Task: estimate the DFT (PBE) result for the (11-20) surface plane of Pb4 S3 Se1 [R-3m] (film thickness 10.7 Å).
Answer: mean distance to the nearest neighbour 2.840 Å, distance between the film's outermost nuclei 8.707 Å and shortest distance between two atoms 2.748 Å

Task: estimate the PBE+D3(BJ) result for neutral oxygen at an interstitial site (O_i) in Al2 As1 Sb1 [R3m] (28-atom cell, μ_i = μ_i(pure element)) (remark: doubtful: it includes the strain energy of another functional's geometry).
Answer: formation energy -1.86 eV

Q: What does DFT (r2SCAN) give for Al8 In2 P5 Sb5 [Cm]?
A: The lattice constant a is 21.73 Å, the lattice constant b is 4.161 Å, the lattice constant c is 11.76 Å, the density is 3.926 g/cm³, the mean distance to the nearest neighbour is 2.472 Å and the β of the conventional cell is 105.8 °.

Q: What does DFT (PBEsol) give for Al2 Co1 Cu1 [P4/mmm]?
A: The bulk modulus is 150 GPa.

Q: What does PET-OMat-S+D3(BJ) (machine-learned potential) give for Cd1 Te2 Zn1 [P3m1]?
A: The formation energy is -0.35 eV per atom.

Task: estimate the DFT (PBEsol) result for the (100) surface plane of Ge1 Pd4 Si1 [C2/m] (film thickness 6.6 Å).
Answer: density of states within about 0.2 eV of the Fermi level 0.348 states/eV per atom

Q: What does RPBE give for the (001) surface plane of Al4 O8 Si1 [C2/m] (film thickness 14.8 Å)?
A: The ionization energy is 6.43 eV.

Q: What does PBE+D4 give for the (100) surface of LiAg3 [I4/mmm] (5.9 Å film) (remark: doubtful: it includes the strain energy of another functional's geometry)?
A: The surface energy is 1.19 J/m².

Q: What does PBE+D3(BJ) give for an ultrathin sheet of Hf1 Pt1 S4 [C2/m] (2-layer)?
A: The electron affinity is 5.24 eV.

Task: estimate the revPBE result for the (11-20) surface of ZnZrO3 [R3c] (10.6 Å film).
Answer: electron affinity 2.97 eV

Q: What does SevenNet-l3i5+D3(BJ) (machine-learned potential) give for the (100) surface plane of Ag2 Cl5 Na3 [C2/m] (film thickness 5.7 Å)?
A: The surface energy is 0.57 J/m².

Q: What does DFT-LDA give for the (001) surface plane of elemental silicon [Ia-3] (H-terminated 6.7 Å slab)?
A: The electron affinity is 3.62 eV.

Task: estimate the DFT (PBEsol) result for a neutral tellurium monovacancy (V_Te) (next to 4 Mg) in Cd1 Mg2 Te4 Zn1 [P3m1] (supercell of 32 atoms).
Answer: mean outward shift of the defect site's first shell of neighbours -0.346 Å and largest shift of a host atom 0.528 Å

Task: estimate the PET-MAD-S 1.6+D3(BJ) (machine-learned potential) result for an ultrathin sheet of Cl1 Ga2 I1 Te2 [P2/m] (4-layer).
Answer: cleavage energy 0.21 J/m²

Task: estimate the hybrid DFT (HSE06) result for a K dopant on a Rb site in vacancy-ordered double perovskite Br₆Rb₂Sn [#225] (1 in every 8 substituted).
Answer: calculated gap between filled and empty levels 2.367 eV

Task: estimate the DFT (PBE) result for the (101) surface plane of In2 Zn1 [I4/mcm] (film thickness 4.4 Å).
Answer: work function 3.98 eV

Q: What does DFT (PBEsol) give for Li2TaNbO6 [R3]?
A: The bulk modulus is 126 GPa.

Experiment gives Au1 Ge4 K3 (Pmmn) a = 6.655, b = 11.911, c = 6.081 Å (diffraction, on the paper's own axes).
Task: estimate the DFT (r2SCAN) result for Au1 Ge4 K3 [Pmmn].
Answer: lattice constant a 6.689 Å, lattice constant b 11.89 Å and lattice constant c 6.098 Å

Q: What does PBE+D3(BJ) give for iodine replacing selenium (I_Se) (site 2 of 3) in Ga1 In3 S1 Se3 [P3m1] (substitution level 1/12) (remark: doubtful: the moment doesn't fit the electron count, so bands are partly filled on this k-mesh)?
A: The net spin moment of the cell is 0.556 μB and the largest spin moment on one atom is 0.043 μB.

Task: estimate the DFT (PBEsol) result for a neutral aluminum monovacancy (V_Al) (next to 6 Al, 3 Co and 3 Cu) in Al6 Co1 Cu2 Ni1 [P3m1] (supercell of 30 atoms).
Answer: density of states within about 0.4 eV of the Fermi level 0.317 states/eV per atom

Q: What does DFT (PBE) give for a (11-20)-cut slab of indium mononitride (~7 Å thick, outermost In replaced by Al)?
A: The ionization energy is 5.45 eV.

Task: estimate the DFT-LDA result for molybdenum replacing titanium (Mo_Ti) in Hf1 N3 Ti1 Zr1 [P3m1] (+3% (0001) epitaxial strain, dopant fraction 1/4).
Answer: density of states within about 0.4 eV of the Fermi level 0.359 states/eV per atom

Q: What does revPBE give for the (001) surface plane of monoclinic lanthanum orthotantalate (film thickness 7.6 Å)?
A: The ionization energy is 5.54 eV.

Q: What does DFT (PBEsol) give for Sn3Si5 [Cm]?
A: The density of states within about 0.4 eV of the Fermi level is 0.188 states/eV per atom.